compound  symmetry  case  functional  volume [Å³/atom]  experiment
β-MnNi  -  -  CHGNet 0.3.0 (machine-learned potential)  12  volume 13.23 Å³/atom (diffraction)
tungsten molybdenum nitride WMoN2  Pmm2, no. 25  +0.75% uniaxial strain along [010]  SevenNet-l3i5 (machine-learned potential)  10  -
gold indium chromium selenide AuInCr4Se8  F-43m, no. 216  -  PBEsol  21  -
Ce-La-Os compound CeLaOs4  F-43m, no. 216  -  PET-OMat-S (machine-learned potential)  19  -
In2NAs  P3m1, no. 156  -  LDA  21  -
eta-AuSn4  Ccce, no. 68  -  PBE  26  AuSn4 (Aea2): volume 24.84 Å³/atom (diffraction)
Cu-Ga-Pb compound Cu6GaPb  Pmm2, no. 25  -  optB88-vdW  14  -
LiScN2I2  P21/c, no. 14  -  PET-OMat-S (machine-learned potential)  29  -
39R-SiC  -  -  PBEsol  10  SiC (P3m1): volume 10.33 Å³/atom (diffraction)
In3Al2As4Bi  R3m, no. 160  -  PBE+D3  28  -
wurtzite InP  P63mc, no. 186  -  GFN1-xTB (tight binding)  27  InP (F-43m): volume 25.27 Å³/atom (diffraction)
Ge8S3Se2Te3  C2/m, no. 12  at 6 GPa  PBE  21  -
GaAlN2  P3m1  +1% uniaxial strain along [0001]  CHGNet 0.3.0 (machine-learned potential)  11  -
SnSi3O8  Pmm2  +2% uniaxial strain along [001]  PET-MAD-S 1.6 (machine-learned potential)  9  -
rock-salt CdTe  -  -2.25% uniaxial strain along [110]  PET-OMat-S (machine-learned potential)  29  unstrained CdTe (F-43m): volume 34.01 Å³/atom (diffraction)
ScBi2RuO6  R3  -  PET-OMat-S (machine-learned potential)  13  -
hexagonal InN  -  -0.75% biaxial strain in the (10-10) plane  PET-OMat-S (machine-learned potential)  16  unstrained InN (P63mc): volume 15.39 Å³/atom (diffraction)
bismuth titanium aluminum oxide Bi2TiAlO6  R3, no. 146  -  PBEsol  12  -
SiSn  R-3m  -  PBEsol  27  -
Sc2Bi2AsCl  P3m1  -  PBE+D3(BJ)  25  -
TiSn2S4Se2  P-3m1, no. 164  -  PBE+D3(BJ)  22  -
SbVTe4  P63/mmc  -  PBE+D3(BJ)  27  -
AsPO5  Cc  -  PBE  15  AsPO5 (P212121): volume 11.14 Å³/atom (diffraction)
BaSrZrSnO6  F-43m, no. 216  -  PBEsol  14  -
wurtzite CdS  P63mc  -  BLYP  27  volume 25.12 Å³/atom (diffraction)
HfSn2GeO8  Cmm2, no. 35  -  r²SCAN  11  -
Ca-Mn-Ga compound CaMn2Ga2  I4/mmm, no. 139  -  PBE  18  -
delta′-Ti2N  I41/amd, no. 141  -  PBEsol  12  volume 12.58 Å³/atom (diffraction)
hexagonal Rb3Sb  P63/mmc  -2.4% biaxial strain in the (0001) plane  CHGNet 0.3.0 (machine-learned potential)  49  -
copper chloride CuCl2  R-3m, no. 166  -  PBE+D4  20  CuCl2 (C2/m): volume 21.92 Å³/atom (diffraction)
Ta-Ir-Co compound TaIrCo2  P4/mmm, no. 123  -  PET-MAD-S 1.6 (machine-learned potential)  13  -
tetragonal Mo2N  -  +3% biaxial strain in the (001) plane  PBE  12  unstrained Mo2N (I41/amd): volume 11.76 Å³/atom (diffraction)